With PBEsol, we obtain for In3Al3As2Sb4 (P3m1) (remark: without LO-TO splitting) a highest phonon wavenumber at q = 0 (without LO–TO splitting) of 345 cm^-1.
Calculations on MoNb2WSe8 (Pmm2) with GFN1-xTB (tight binding) (remark: without LO-TO splitting) yield a highest phonon wavenumber at q = 0 (without LO–TO splitting) of 280 cm^-1.
Calculations on LaNiRuGe2 (P4/nmm) with PET-OMat-S (machine-learned potential) (remark: without LO-TO splitting) yield a highest phonon wavenumber at q = 0 (without LO–TO splitting) of 259 cm^-1.
Calculations on UReB3 (P6_3/mmc) (+1.2% biaxial strain in the (0001) plane) with r2SCAN (remark: without LO-TO splitting) yield a highest phonon wavenumber at q = 0 (without LO–TO splitting) of 926 cm^-1.
Calculations on CuInSn (F-43m) with PET-MAD-S 1.6 (machine-learned potential) (remark: without LO-TO splitting) yield a highest phonon wavenumber at q = 0 (without LO–TO splitting) of 141 cm^-1.
Calculations on Pt4GeSe5 (R-3m) with PET-OMat-S (machine-learned potential) (remark: without LO-TO splitting) yield a highest phonon wavenumber at q = 0 (without LO–TO splitting) of 161 cm^-1.
Calculations on AsO2 (C2/c) with PBEsol (remark: without LO-TO splitting) yield a highest phonon wavenumber at q = 0 (without LO–TO splitting) of 786 cm^-1.
Calculations on Ta2Pd4Au3 (C2/m) with PET-OMat-S (machine-learned potential) (remark: without LO-TO splitting) yield a highest phonon wavenumber at q = 0 (without LO–TO splitting) of 186 cm^-1.
With PBEsol, we obtain for Na2CrO4 (R-3) (-1% biaxial strain in the (0001) plane) (remark: without LO-TO splitting) a highest phonon wavenumber at q = 0 (without LO–TO splitting) of 959 cm^-1.
With PBEsol, we obtain for RbZn4As3 (P4/mmm) (remark: without LO-TO splitting) a highest phonon wavenumber at q = 0 (without LO–TO splitting) of 226 cm^-1.
With SevenNet-0 (machine-learned potential), we obtain for Ba2SnO2Te2 (P2_1/m) (remark: without LO-TO splitting) a highest phonon wavenumber at q = 0 (without LO–TO splitting) of 527 cm^-1.
Calculations on Pd6NiIn2 (C2/m) with PET-OMat-S (machine-learned potential) (remark: without LO-TO splitting) yield a highest phonon wavenumber at q = 0 (without LO–TO splitting) of 189 cm^-1.
With PET-OMAD-S (machine-learned potential), we obtain for LuGaSn2 (P4/nmm) (remark: without LO-TO splitting) a highest phonon wavenumber at q = 0 (without LO–TO splitting) of 159 cm^-1.
With PBEsol, we obtain for ZrB12 (Fm-3m) (remark: without LO-TO splitting) a highest phonon wavenumber at q = 0 (without LO–TO splitting) of 1101 cm^-1. In the lab, it shows a highest zone-centre phonon of 1090 cm⁻¹ (single crystal, polarised Raman scattering).
Calculations on Ti8N (P4_2/mnm) with PET-OMat-S (machine-learned potential) (remark: without LO-TO splitting) yield a highest phonon wavenumber at q = 0 (without LO–TO splitting) of 600 cm^-1.
With r²SCAN+D3(BJ), we obtain for montroydite (HgO) (-1.5% uniaxial strain along [100]) (remark: without LO-TO splitting) a highest phonon wavenumber at q = 0 (without LO–TO splitting) of 576 cm^-1.
With N12, we obtain for In2Al2PSb3 (P-4m2) (remark: without LO-TO splitting) a highest phonon wavenumber at q = 0 (without LO–TO splitting) of 335 cm^-1.
Calculations on Mo3Ru2Cu3 (R32) with HSE06 (remark: without LO-TO splitting) yield a highest phonon wavenumber at q = 0 (without LO–TO splitting) of 305 cm^-1.
Calculations on Ti8Sn (I4/mmm) with PET-MAD-S 1.6 (machine-learned potential) (remark: without LO-TO splitting) yield a highest phonon wavenumber at q = 0 (without LO–TO splitting) of 242 cm^-1.
Calculations on Ru6AlSi (P4/mmm) with PET-OMat-S (machine-learned potential) (remark: without LO-TO splitting) yield a highest phonon wavenumber at q = 0 (without LO–TO splitting) of 294 cm^-1.
With PBEsol, we obtain for W3Co2Al3 (P-62m) (remark: without LO-TO splitting) a highest phonon wavenumber at q = 0 (without LO–TO splitting) of 356 cm^-1.
With optB86b-vdW, we obtain for LiNbIrAl (F-43m) (remark: without LO-TO splitting) a highest phonon wavenumber at q = 0 (without LO–TO splitting) of 448 cm^-1.
With SevenNet-0 (machine-learned potential), we obtain for TlH3Cu2S2O10 (C2/m) (remark: without LO-TO splitting) a highest phonon wavenumber at q = 0 (without LO–TO splitting) of 3532 cm^-1.
Calculations on TiCoCuZn (F-43m) with HSEsol (remark: without LO-TO splitting) yield a highest phonon wavenumber at q = 0 (without LO–TO splitting) of 286 cm^-1.